Ag2GeO3 [P212121] by an optimally tuned hybrid with spin-orbit coupling → calculated band gap 2.27 eV; vs measured: Ag2GeO3 (phase not stated): band gap = 1.8 eV
V2Rh5Ge [Pbam] by r²SCAN → calculated band gap 0.00 eV
matlockite-type BiOBr by HSE → calculated band gap 3.04 eV; vs measured: band gap = 2.87 eV
TlDySe2 [R-3m] by r2SCANh (remark: 4f levels left out) → calculated band gap 1.97 eV
Zr2TaCo2 [Immm] by revTPSS → calculated band gap 0.00 eV
Cr15Ta16O84(SeO4) [R3m] by r2SCAN+rVV10 → calculated band gap 2.21 eV
Tl2PbS2 [P-3m1] by HSE → calculated band gap 0.18 eV
SiB3 [Imma] by HSE → calculated band gap 2.16 eV; vs measured: band gap = 2.0 eV (diffuse reflectance)